Computed values

Compound, Symmetry, System, Method, Result, experimental value
antifluorite K2S, -, -, r²SCAN+rVV10, magnetization M 0.00 Bohr magnetons per atom, -
Cu3Na2KP2, R-3m, -, HSE06 with spin-orbit coupling, "ΔE_g (smallest vertical gap minus band gap, HSE06 with SOC) 0.04 eV; decrease in the HSE06 bandgap on including SOC 0.01 eV", -
CaScO2, R-3m, "wavelength: 633, thickness: 10", DFT-r2SCAN, CIELAB b* 31; chroma C* 31; flat-surface absorptance averaged over the solar spectrum 26 %; visible light transmission (VLT) at 10 nm film thickness 85 %; hyperbolic window width ΔE 0.00 eV; variation of reflectance R with polarisation at 633 nm 21 points, -
Pt3RbB, P6/mmm, -, DFT-r2SCAN, hyperbolic window width ΔE 0.00 eV; chroma C* 5; CIE L* 76; a* value -3; CIELAB b* -4; lowest principal plasma energy 4.22 eV, -
ScCa2SbO6, R3, -, DFT-r2SCAN, high-frequency dielectric constant ε_∞ 3.85; wavenumber of the lowest optical phonon at the Γ point 114 cm^-1; highest zone-centre phonon wavenumber with the longitudinal-optical (LO) correction 766 cm^-1; mean infrared-active phonon frequency 161 cm^-1, -
BeKAs, P63/mmc, -, DFT-PBE, magnetization M 0.00 Bohr magnetons per atom, -
Os2NaSi2, I4/mmm, -, DFT-r2SCAN, E_f -0.21 eV/atom, -
Li14P2O3N6, P-3, -, DFT-HSE06, calculated minimum direct band gap 5.34 eV, -
Pb3CaF8, Pm-3m, -, DFT-HSE06, calculated minimum direct band gap 5.77 eV; calculated band gap in the presence of spin-orbit coupling 5.47 eV, -
LiAlCl4, I-4, -, "r²SCAN, of the electrons alone, at long wavelengths", optical anisotropy Δn 0.009; refractive index (RI) 1.570, -
Mn2ThBa2As4, C2/m, -, DFT-HSE06, volume 27.7 Å^3/atom, -
AlYCaO4, Cmcm, -, DFT-r2SCAN, crystallographic density D_x 4.67 g/cm3; formation energy with respect to competing phases 27 meV/atom; cohesive energy of the solid 6.51 eV/atom, -
AuCaSb, F-43m, -, r²SCAN+rVV10, E_f -0.90 eV/atom, -
NiAs-type TiS, -, -, DFT-r2SCAN, volume 14.9 Å^3/atom, volume 15.18 Å³/atom (diffraction)
Ag2BaGeS4, I-42m, -, "r²SCAN, static, by perturbation theory", static powder d_eff 6.48 pm/V; max. static d_eff (all polarizations parallel) 8.86 pm/V, -
Na5Co2Al3O10, C2/m, -, DFT-HSE06, calculated minimum direct band gap 4.83 eV, -
TlKO, C2/m, -, vdW-DF3-opt2, calculated band gap 1.14 eV, -
AlNaBrCl3, Cm, -, DFT-HSE06, calculated minimum direct band gap 6.12 eV, -
AgO, P42/mmc, -, DFT-PBEsol, E_f -0.12 eV/atom, AgO (P21/c): formation enthalpy -12 kJ/mol
TaHf2YO8, P2/c, -, DFT-r2SCAN, E_f -3.62 eV/atom, -
ordered TlBr0.75Cl0.25, P4/mmm, -, r²SCAN+rVV10, crystallographic density D_x 7.60 g/cm3; formation energy with respect to competing phases 2 meV/atom; cohesive energy of the solid 2.91 eV/atom, -
PbBaNa2, Pmmn, -, DFT-r2SCAN, volume 36.9 Å^3/atom, -
InPS4, I-4, -, rev-vdW-DF2, volume 24.2 Å^3/atom, volume 23.87 Å³/atom (diffraction)
NiSrO2, Cmcm, -, DFT-r2SCAN, crystallographic density D_x 5.35 g/cm3; formation energy with respect to competing phases 13 meV/atom; cohesive energy of the solid 5.11 eV/atom, -